Computed values

crystal & symmetry & case & functional & theoretical energy band gap [eV] & expt. \\
\hline
BrLuO & P4/nmm, tetragonal & - & HSE06+D3(BJ) & 5.4 & - \\
AlBW MAB phase & - & - & DFT-HSE06 & 0.0 & - \\
Al2Cs2P2S & C2/m, monoclinic & - & B1WC & 2.7 & - \\
NTaTi & P4/nmm, tetragonal & - & DFT-r2SCAN & 0.0 & - \\
FeInRh2 & P4/mmm, tetragonal & under an applied pressure of 3 GPa & TASK & 0.0 & - \\
GaInO4Zn & R3m, rhombohedral & +1% equibiaxial strain in (0001) & DFT-HSE06 & 2.9 & unstrained GaInO4Zn (R-3m): band gap = 3.27 eV (powder, optical gap) \\
BeHg3S4 & I-42m, tetragonal & (001) biaxial strain, ε∥ = +1%, ε⊥ = 0 & HISS & 1.8 & - \\
NbSe2 & R-3m & - & rVV10 & 0.0 & NbSe2 (P63/mmc): band gap = 0 eV (a metal, no gap) \\